DFT results

With r²SCAN+D3(BJ), we obtain for NaLaHfO4 (space group P4/nmm) (remark: without LO-TO splitting) a highest phonon wavenumber at q = 0 (without LO–TO splitting) of 791 1/cm. With HISS, we obtain for ilmenite-type LiNbO₃ (space group R3̄, rhombohedral) (remark: without LO-TO splitting) a highest phonon wavenumber at q = 0 (without LO–TO splitting) of 833 1/cm. When it is measured, the highest zone-centre phonon is 738 cm⁻¹ (powder, Raman scattering). Calculations on brownmillerite Sr₂In₂O₅ (space group Ima2, orthorhombic) with r2SCAN (remark: without LO-TO splitting) yield a highest phonon wavenumber at q = 0 (without LO–TO splitting) of 688 1/cm. Calculations on In₂N (space group R3̄m, rhombohedral) (cell parameters taken from Sc₂N) with r²SCAN+D3(BJ) (remark: without LO-TO splitting) yield a highest phonon wavenumber at q = 0 (without LO–TO splitting) of 340 1/cm. With HSE06, we obtain for HfTiN₂S (space group I4mm, tetragonal) (under biaxial strain of -0.5% in the (001) plane) (remark: without LO-TO splitting) a highest phonon wavenumber at q = 0 (without LO–TO splitting) of 692 1/cm. Calculations on LiGaSeS (space group I2₁2₁2₁, orthorhombic) with SevenNet-l3i5 (machine-learned potential) (remark: without LO-TO splitting) yield a highest phonon wavenumber at q = 0 (without LO–TO splitting) of 346 1/cm. Calculations on coesite (SiO2) (space group C2/c) (+0.5% biaxial strain in the (010) plane) with PBEsol (remark: without LO-TO splitting) yield a highest phonon wavenumber at q = 0 (without LO–TO splitting) of 1190 1/cm. In the lab, unstrained SiO2 (rutile (stishovite), P42/mnm) shows a highest zone-centre phonon of 967 cm⁻¹ (Raman scattering). With PBEsol, we obtain for Sc2Cu3Zn (space group P-3m1) (remark: without LO-TO splitting) a highest phonon wavenumber at q = 0 (without LO–TO splitting) of 254 1/cm.